First-principles data

## La₂NiO₂ (I4/mmm, #139)
hybrid DFT (HSE06) results
theoretical E_g: 0.00 eV

## Zr3BN (R32), on the lattice of Zr3CN
hybrid DFT (HSE06) results
theoretical E_g: 0.00 eV

## Ge₂LaNi₂Ta (P-3m1, #164)
MACE-MPA-0 (machine-learned potential) results
bulk elastic modulus: 115 GPa

## Cs₂I₆Th (P-3m1, #164)
MGGAC results
theoretical E_g: 3.60 eV

## ITeY (Pmmn, #59)
HSE06+D3 results
theoretical minimum direct energy gap: 2.151 eV

## rhombohedral Sb, (11-20) biaxial strain, ε = -1%
DFT (r2SCAN) results
mean atomic volume: 31.1 Å³ per atom
observed: unstrained Sb (R-3m): volume = 29.96 Å³/atom (4 K, diffraction)

## 1T-HfTe₂ (P-3m1, #164), under an applied pressure of 1.5 GPa
DFT (LDA) results
D(E) averaged from about 0.2 eV below to about 0.2 eV above E_F: 0.321 states/eV per atom
mean Fermi velocity ⟨v_F⟩: 5.942 10⁵ m/s

## Ga2Al3P4As (Imm2), +2.4% biaxial strain in the (010) plane
GFN1-xTB (tight binding) results
mean atomic volume: 22.6 Å³ per atom

## Bi₆Ga₅In (P3m1, #156)
DFT (PBEsol) results
bulk elastic modulus: 40 GPa

## MgZn3S4 (P-4m2), on the lattice of MgCd3S4
HLE17 results
theoretical E_g: 2.59 eV
observed: Zn0.75Mg0.25S (alloy, P63mc): band gap = 3.95 eV (film, 300 K, optical transmission)

## GaAl3N4 (R3m), -2% biaxial strain in the (0001) plane
hybrid DFT (HSE06) results
theoretical E_g: 4.05 eV
observed: Al0.75Ga0.25N (alloy, wurtzite, P63mc): band gap = 5.25 eV (film, 300 K, deep-UV photoluminescence)

## CrMgO₄ (Cmcm, #63)
DFT (PBEsol) results
wavenumber of the lowest-lying optical phonon at the Brillouin zone centre (negative if imaginary): 124.7 cm-1
κ_l,avg (300 K): 8.114 W m⁻¹ K⁻¹
κ_l,avg (300 K, no isotope scattering): 8.181 W m⁻¹ K⁻¹

## NbPd₄Ti (Cmmm, #65)
RPA@r²SCAN results
remark: doubtful: the cell and its end members may not have kept one structure
mixing enthalpy with respect to I4/mmm NbPd₂ and I4/mmm TiPd₂: -19.09 meV per atom

## MnPt (P4/mmm, #123)
optB88-vdW results
mean atomic volume: 14.6 Å³ per atom
observed: volume = 14.66 Å³/atom (diffraction)

## ordered Rb₃Au₂Br₀.₅Cl₀.₅ (I4/mmm, #139)
DFT (PBEsol) results
remark: doubtful
low-frequency dielectric constant: 9.0

## TiSi3C4 (P3m1)
DFT (PBEsol) results
Θ_D (elastic): 774.0 K

## baddeleyite-type NNbO (P2₁/c, #14), (010) biaxial strain, ε = +1%
DFT (PBEsol) results
low-frequency dielectric constant: 31.1

## ordered Cd₀.₆Hg₀.₄S₀.₆Se₀.₄ (R3m, #160)
DFT (r2SCAN) results
formation energy: -0.58 eV per atom

## LiBeN (P63/mmc)
DFT (r2SCAN) results
unit cell dimension a: 2.863 angstrom
lattice constant c: 6.480 angstrom
ρ_calc: 2.162 g/cm³
avg. NN distance r_NN: 1.874 angstrom

## ordered Cs₀.₅Rb₀.₅Li₂As (Pmm2, #25)
PET-MAD-S 1.6+D3(BJ) (machine-learned potential) results
bulk elastic modulus: 20 GPa

## FeGe₃Ir₄ (P4/mmm, #123)
WC results
net magnetic moment μ: 0.41 μ_B/atom

## B₂InN₆Sc₂Y (Cm, #8)
PET-OMat-S (machine-learned potential) results
wavenumber of the lowest-lying optical phonon at the Brillouin zone centre (negative if imaginary): -280.8 cm-1

## CoPt2Cu (Pmmm)
hybrid DFT (HSE06) results
formation energy: -0.39 eV per atom

## As₄BePb₂Zn (I-4, #82)
DFT (r2SCAN) results
mean atomic volume: 25.0 Å³ per atom

## CaF₆Ni (R-3, #148), +3% uniaxial deformation along [1-100]
DFT (r2SCAN) results
lattice constant c: 13.89 angstrom
ρ_calc: 3.413 g/cm³
avg. NN distance r_NN: 1.837 angstrom
shortest Ni–neighbor distance in the first coordination shell: 1.772 angstrom
maximum first-shell bond length around nickel: 1.774 angstrom
mean transverse strain ε_trans: -0.837 %

## ordered BeCd₀.₅Zn₁.₅Te₃ (P3m1, #156), [1-100], [11-20] shear strain component = +1.5%
DFT (PBEsol) results
energy relative to the unstrained structure: 0.497 meV per atom
τ: 0.395 GPa

## BeTe₃Zn₂ (P3m1, #156)
HSEsol results
theoretical E_g: 2.63 eV

## Ag₂AsS₃ (Imm2, #44), (100) biaxial strain, ε = -4.5%
hybrid DFT (HSE06) results
remark: doubtful: it relaxed to a cell whose proportions differ from the given one's by over 8%
mean atomic volume: 21.6 Å³ per atom

## Cu₆NiRh (P4/mmm, #123)
DFT (PBEsol) results
D(E) averaged from about 0.2 eV below to about 0.2 eV above E_F: 0.737 states/eV per atom
Hill-averaged shear modulus G_H: 53.39 GPa
VRH Young's modulus: 146.4 GPa
elastic constant C11: 217.9 GPa
elastic constant C12: 180.9 GPa
elastic constant C13: 171.4 GPa

## Pt5AlSi (P4/mmm)
DFT (PBEsol) results
formation energy: -0.72 eV per atom

## As₂CdPb (P-4m2, #115)
DFT (r2SCAN) results
remark: metallic, and in good metals electrons carry most of the heat; the lattice part leaves out scattering by electrons, so may be too high
wavenumber of the lowest-lying optical phonon at the Brillouin zone centre (negative if imaginary): 37.14 cm-1
κ_l,avg (300 K): 9.924 W m⁻¹ K⁻¹
basal-plane (⊥ c) lattice thermal conductivity at T = 300 K: 10.26 W m⁻¹ K⁻¹
c-axis phonon thermal conductivity κ_ph at T = 300 K: 9.246 W m⁻¹ K⁻¹
κ_l,avg (300 K, no isotope scattering): 10.07 W m⁻¹ K⁻¹

## V2Cr3 (I4/mmm), +1% biaxial strain in the (110) plane, other dimensions held
MACE-MPA-0 (machine-learned potential) results
wavenumber of the lowest-lying optical phonon at the Brillouin zone centre (negative if imaginary): 131.5 cm-1